With PBEsol, we obtain for Fe₂CoAl [P4/mmm] a lattice parameter along the a axis of 2.701 Å, a length of lattice vector c of 6.211 Å, a calculated density of 7.241 g cm⁻³, a mean nearest-neighbour (NN) spacing of 2.437 Å and a shortest nearest-neighbor distance of 2.412 Å.
Calculations on Mg₄CdZnAs₄ [P1] with PBEsol yield a lattice parameter along the a axis of 4.196 Å, a lattice parameter b of 6.728 Å and a length of lattice vector c of 7.294 Å.
Calculations on GeSi4C5 [P3m1] with PBE yield a lattice parameter along the a axis of 3.134 Å and a length of lattice vector c of 12.82 Å.
With PBE+D3(BJ), we obtain for Br substituting for S (next to 3 V) in WVS4 [P-6m2] (25% Br) a lattice parameter along the a axis of 3.176 Å, a length of lattice vector c of 12.26 Å, an average distance from the impurity site to the 3 nearest atoms of 2.507 Å and a relative change in mean atomic volume of 5.265 %.
Calculations on LiAlS₂ [R3m] with PBE yield a lattice parameter along the a axis of 3.796 Å, a length of lattice vector c of 19.48 Å, a calculated density of 2.008 g cm⁻³, a mean nearest-neighbour (NN) spacing of 2.247 Å and a shortest nearest-neighbor distance of 2.139 Å.
With PBE, we obtain for SnGe3Si8 [Cm] a lattice parameter along the a axis of 20.64 Å, a lattice parameter b of 3.960 Å, a length of lattice vector c of 6.545 Å, a calculated density of 3.485 g cm⁻³, a mean nearest-neighbour (NN) spacing of 2.398 Å and a lattice angle β of the conventional cell of 90.02 °.
With r2SCAN, we obtain for N substituting for C in a sheet of C (1 in 32) a lattice parameter along the a axis of 2.453 Å, a thickness between the outermost atoms of 0.000 Å, an average distance from the impurity site to the 3 nearest atoms of 1.409 Å and a per-atom area change ΔA/A_0 of -0.392 %.
With r2SCAN, we obtain for N-site C (C_{N}) in AcN [P6₃mc] (site fraction 1/24) a lattice parameter along the a axis of 4.297 Å, a length of lattice vector c of 6.241 Å, an average distance from the impurity site to the 4 nearest atoms of 2.618 Å and a relative change in mean atomic volume of -0.015 %.
Calculations on Co substituting for Fe in FeNbO4 [F222] (1 in 6) with PBEsol yield a lattice parameter along the a axis of 5.413 Å, a lattice parameter b of 5.415 Å, a length of lattice vector c of 9.866 Å, an average distance from the impurity site to the 6 nearest atoms of 2.008 Å and a relative change in mean atomic volume of -0.544 %.
Calculations on Si-site Sb (Sb_{Si}) in TiSi [Cmmm] (site fraction 1/16) with r2SCAN yield a lattice parameter along the a axis of 3.630 Å, a lattice parameter b of 4.323 Å, a length of lattice vector c of 3.795 Å, an average distance from the impurity site to the 12 nearest atoms of 2.884 Å and a relative change in mean atomic volume of 3.198 %.
In the lab, SrZn2Sb2 (P-3m1) shows a = 4.5, c = 7.716 Å (diffraction). Calculations on SrZn₂Sb₂ [P3̄m1] with PBEsol yield a lattice parameter along the a axis of 4.476 Å, a length of lattice vector c of 7.603 Å, a calculated density of 5.815 g cm⁻³, a mean nearest-neighbour (NN) spacing of 2.807 Å and a shortest nearest-neighbor distance of 2.684 Å.
With r2SCAN, we obtain for Hg-site Mg (Mg_{Hg}) in PtHg₄ [Im3̄m] (Mg doping level: 25%) a lattice parameter along the a axis of 6.239 Å, an average distance from the impurity site to the 2 nearest atoms of 2.624 Å and a relative change in mean atomic volume of -3.249 %.